DFT results

In3ScN4 [R3m] was studied in PBEsol, where its calculated band gap equals 0.41 eV.
Within PBEsol, Sc4AlN5 [R-3m] (+2.4% uniaxial strain along [0001], other dimensions held) is found to have a mean distance to the nearest neighbour of 2.206 Å, a shortest distance from N to its first shell of neighbours of 2.134 Å and a longest distance from N to its first shell of neighbours of 2.238 Å.
Within TPSS, a freestanding sheet of gold monobromide is found to have a calculated band gap of 2.12 eV.
Rb6GaAlO6 [Cm] (-3.6% biaxial strain in the (001) plane, other dimensions held) was studied in PBE (remark: doubtful), where its hole mass (harmonic mean over directions) equals 6.914 m_e.
Zn2SeTe [P3m1, no. 156] was studied in PBE, where its density equals 5.273 g/cm³, its mean distance to the nearest neighbour equals 2.536 Å, its lattice constant a equals 4.212 Å, its lattice constant c equals 6.916 Å and its mean distance from the Zn site to its 4 nearest neighbours equals 2.586 Å.
Within rigid-ion Morse (force field), SnSiGeO6 [P1, no. 1] is found to have a volume of 16.2 Å³ per atom.
A freestanding sheet of Bi2Te2S (in-plane strain: +4%, biaxial) was studied in PBEsol, where its mean electron mass equals 0.09 electron masses.
Within bond-order (force field), wurtzite cadmium selenide [P63mc, no. 186] (at 4 GPa) is found to have a volume of 26.0 Å³ per atom. Experiment gives CdSe (P63mc) at ambient pressure a volume of 28.05 Å³/atom (diffraction).